compound	symmetry	system	functional	remark	result	experiment
rock-salt CaS	Fm-3m	-	GW (G0W0@PBE)	-	calculated energy gap 3.96 eV	band gap = 4.4 eV
Ag3Rh	P-6m2, No. 187	-	PBEsol	-	formation energy from the elements 0.14 eV per atom	-
hexagonal close-packed titanium	-	-	PBE	-	lowest ω_opt(Γ) (< 0 if imaginary) 131.5 cm^-1	-
GaInN2	I-42d, No. 122	-	PBEsol	-	hole conductivity effective mass (directional harmonic mean) 0.165 m₀; Voigt–Reuss–Hill shear modulus 75.46 GPa; VRH Young's modulus 195.4 GPa; elastic stiffness coefficient c11 220.3 GPa; elastic stiffness coefficient c12 129.9 GPa	-
BeS3Zn2	P3m1, No. 156	-	PBEsol	-	compression modulus 83 GPa	-
matlockite-type ClFSr	-	-	PBEsol	-	volume per atom 19.2 A^3/atom	volume = 19.74 Å³/atom (diffraction)
Zr2N2S	P-3m1	+1% biaxial strain in the (0001) plane	PBEsol	-	elastic stiffness coefficient c13 97.90 GPa; elastic stiffness coefficient c33 251.6 GPa; elastic stiffness coefficient c44 100.3 GPa; strain energy per atom 3.021 meV atom⁻¹; average in-plane stress (tensile positive) 3.381 GPa; Poisson's ratio (Hill) 0.280	-
AsBrCa2	R-3m, No. 166	cell parameters taken from Ca2AsI	PBEsol	-	calculated smallest direct gap 1.421 eV	-
alpha-magnesium antimonide	-	2 GPa	PBEsol	without LO-TO splitting	highest phonon wavenumber at q = 0 (without LO–TO splitting) 256 cm^-1	-
hcp lithium metal	-	uniaxial strain ∥ [0001]: -3%	PET-MAD-S 1.6 (machine-learned potential)	-	volume per atom 20.7 A^3/atom	unstrained Li (P63/mmc): volume = 21.34 Å³/atom (78 K, diffraction)
AgMo3	Pm-3m, No. 221	-	EAM (force field)	-	isotropic aggregate V_P 4.811 km s⁻¹; transverse acoustic velocity v_T in polycrystalline form 2.252 km s⁻¹; Debye characteristic temperature from elastic data 290.6 K	-
rock-salt lanthanum phosphide	Fm-3m, No. 225	-	PBEsol	-	D(E) averaged from about 0.4 eV below to about 0.4 eV above E_F 0.158 states/eV per atom; Voigt–Reuss–Hill shear modulus 46.27 GPa; VRH Young's modulus 115.9 GPa; elastic stiffness coefficient c11 181.1 GPa; elastic stiffness coefficient c12 26.71 GPa; elastic stiffness coefficient c44 32.41 GPa	-